{"compound": "SrSnO3", "space_group": "Imma", "system": "(011) surface, Sr-terminated, with 2 O beneath, from the bulk band edges", "method": "HSE06", "ionization energy [eV]": 5.87, "experimental value": "SrSnO3 (Pnma): ionisation energy = 7.923 eV (film, 11 nm, in situ UPS)"}
{"compound": "Ce3BeCrS7", "space_group": "P63", "system": "(10-10) surface, terminated by half a plane of Cr, with S, S and S beneath, from the bulk band edges", "method": "r2SCAN", "ionization energy [eV]": 4.01}
{"compound": "In3CrF6", "space_group": "R-3", "system": "(11-20) surface, In-terminated, with In, 4 F, In and F beneath, from the bulk band edges", "method": "r2SCAN+U", "ionization energy [eV]": 4.49}
{"compound": "CaPd3Ti4O12", "space_group": "Im-3", "system": "(310) surface, O-terminated, with 2 Ti (out of Pd2Ti2) and O beneath, from the bulk band edges", "method": "HSE06", "ionization energy [eV]": 6.01}